Calculated properties

Task: estimate the PBE result for a neutral Sn vacancy in Ta6InSn (Pm-3) (32-atom cell, from the pure elements).
Answer: ΔEf 4.0 eV

Q: What does PBE give for a (100)-oriented surface of orthorhombic SiSn (Imm2, #44) (8.4 Å film, hydrogen-capped) (remark: doubtful: it includes the strain energy of another functional's geometry)?
A: The surface formation energy with respect to the bulk and H2 molecules is 0.188 J/m².

Task: estimate the r²SCAN result for a (111)-oriented surface of fluorite calcium difluoride (12.5 Å film).
Answer: electron affinity 0.9 eV

Task: estimate the PBE result for a (010)-oriented surface of orthorhombic InGa2P3 (indium gallium phosphide) (Imm2, #44) (11.8 Å film).
Answer: ionization energy 5.2 eV

Task: estimate the PBE result for a Cd_Li center in tetragonal LiRhO2 (lithium rhodium oxide) (I4_1/amd, #141) (1 in 8).
Answer: energy of substitution 3.9 eV

Task: estimate the PBE result for a neutral Mg_W center in cubic BaSrMgWO6 (F-43m, #216) (40-atom cell, from the pure elements) (remark: doubtful).
Answer: ΔEf 8.7 eV

Task: estimate the PBEsol result for AlGaN2 (P3m1).
Answer: a 3.147 angstrom and cell length c 15.28 angstrom

Q: What does PBEsol give for rhombohedral Bi2MnFeO6 (bismuth manganese iron oxide) (R3, #146)?
A: The near-Fermi-level density of states (DOS, window half-width ≈ 0.4 eV) is 0.345 states/eV per atom, the spin polarization P close to the Fermi level is -88.81 % and the largest atomic spin magnetic moment is 3.470 μ_B.

Task: estimate the HSE06@PBE result for a (110)-oriented surface of B1 lead monotelluride (13.7 Å film).
Answer: ionization energy 4.9 eV
When PbTe (Fm-3m) is measured, the ionisation energy is 5 eV (photoemission threshold).

Q: What does revPBE+D3(BJ) give for rhombohedral cadmium metasilicate (CdSiO3) (R32, #155)?
A: The calculated energy band gap is 1.6 eV.
Measurements on CdSiO3 (P21/c) find a band gap of 5.1 eV (powder, 10 K, synchrotron UV-VUV luminescence excitation edge).

Task: estimate the LDA result for a (100)-oriented surface of tetragonal GaSn intermetallic (I-4m2, #119) (11.1 Å film).
Answer: near-Fermi-level density of states (DOS, window half-width ≈ 0.2 eV) 0.509 states/eV per atom

Task: estimate the SevenNet-l3i5 (machine-learned potential) result for a neutral Sc_Al center in rhombohedral scandium orthoaluminate (ScAlO3) (R32, #155) (40-atom cell, from the pure elements).
Answer: ΔEf -1.3 eV